{"compound": "In5ScN6", "space_group": "P31m, no. 157", "method": "HSE06", "theoretical Eg^dir [eV]": 1.656, "mh* (harmonic average over directions) [m₀]": 0.484}
{"compound": "InGa2Al2P5", "space_group": "Imm2, no. 44", "method": "HSE06", "theoretical Eg^dir [eV]": 2.325}
{"compound": "Be2Mg2Se3Te", "space_group": "R3m, no. 160", "system": "+2% uniaxial strain along [1-100], other dimensions held", "method": "r2SCAN+SOC", "theoretical Eg^dir [eV]": 1.466}
{"compound": "zinc sulfide (ZnS)", "space_group": "R3m, no. 160", "system": "+3% biaxial strain in the (0001) plane", "measured": "unstrained ZnS (β, F-43m): band gap 3.6 eV (0 K)", "method": "PBEsol", "theoretical Eg^dir [eV]": 1.838}
{"compound": "2H-YCuO2", "system": "+0.8% uniaxial strain along [0001]", "method": "DD-RSH-CAM", "theoretical Eg^dir [eV]": 5.210}
{"compound": "β-Ge3N4", "space_group": "P63/m", "system": "+2.4% shear strain between [1-100] and [11-20]", "method": "CAM-B3LYP", "theoretical Eg^dir [eV]": 6.955}
{"compound": "2H β-gallium selenide", "measured": "smallest direct gap 1.97 eV (powder, diffuse reflectance)", "method": "evGW0@r2SCAN", "theoretical Eg^dir [eV]": 2.280}
{"compound": "BeAg2GeS4", "space_group": "I-4", "method": "HSE06", "theoretical Eg^dir [eV]": 2.699}
{"compound": "CGe2Si5", "space_group": "I-42m, no. 121", "method": "GW (G0W0 from HSE06)", "theoretical Eg^dir [eV]": 1.004}
{"compound": "MgGa2PbN4", "space_group": "Pmm2, no. 25", "system": "on the lattice of MgGa2SnN4", "method": "HSE06", "theoretical Eg^dir [eV]": 1.216}
{"compound": "Y3AgO6", "space_group": "P2/m, no. 10", "method": "HSE06", "theoretical Eg^dir [eV]": 2.504, "mh* (harmonic average over directions) [m₀]": 2.024}
{"compound": "calcium molybdate (CaMoO4)", "space_group": "Cmcm, no. 63", "measured": "CaMoO4 (I41/a): band gap 3.87 eV (powder, optical band gap)", "method": "MN12-SX", "theoretical Eg^dir [eV]": 5.507}
{"compound": "SrGeNb2O8", "space_group": "C2/m, no. 12", "system": "-3% biaxial strain in the (001) plane", "method": "PBEsol", "theoretical Eg^dir [eV]": 4.021}
{"compound": "Sn2TiO4", "space_group": "P42/mbc, no. 135", "measured": "optical gap 1.5 eV (roughly, the onset of the photovoltage, at an unstated temperature, by surface photovoltage spectroscopy, on a powder)", "method": "HSE06", "theoretical Eg^dir [eV]": 2.094}
{"compound": "Au2Tl2I3Br5", "space_group": "P1, no. 1", "system": "+3% biaxial strain in the (001) plane", "method": "HSE06", "theoretical Eg^dir [eV]": 1.356}
{"compound": "InBN2", "space_group": "P-4m2, no. 115", "system": "+1.5% biaxial strain in the (110) plane, other dimensions held", "method": "EV93", "theoretical Eg^dir [eV]": 0.771}
{"compound": "monoclinic zinc tungstate", "system": "+2.4% uniaxial strain along [001], other dimensions held", "method": "evGW0@r2SCAN", "theoretical Eg^dir [eV]": 4.899}
{"compound": "half-Heusler HfPdSn", "system": "+2.4% biaxial strain in the (111) plane", "method": "HSE06", "theoretical Eg^dir [eV]": 1.572}
{"compound": "Na2LiOCl", "space_group": "P4/mmm, no. 123", "method": "rSCAN", "theoretical Eg^dir [eV]": 3.677}
{"compound": "BeCdSe2", "space_group": "P-4m2, no. 115", "system": "+1% biaxial strain in the (001) plane, other dimensions held", "method": "HSE06", "theoretical Eg^dir [eV]": 2.449}
{"compound": "ordered Si0.375Ge0.625", "space_group": "Amm2, no. 38", "method": "PBEsol", "theoretical Eg^dir [eV]": 0.354}
{"compound": "CdHgZnTe3", "space_group": "P3m1", "method": "vdW-DF-cx", "remark": "doubtful: the gap is so narrow that the bands may be crossed or inverted", "theoretical Eg^dir [eV]": 0.042}
{"compound": "MgSnZn2Te4", "space_group": "I-4, no. 82", "method": "r2SCAN+rVV10+SOC", "theoretical Eg^dir [eV]": 1.402}
{"compound": "rock-salt ZnO", "space_group": "Fm-3m", "system": "+1.5% biaxial strain in the (110) plane, other dimensions held", "measured": "unstrained ZnO (wurtzite, P63mc): band gap 3.2 eV", "method": "WC", "theoretical Eg^dir [eV]": 1.924}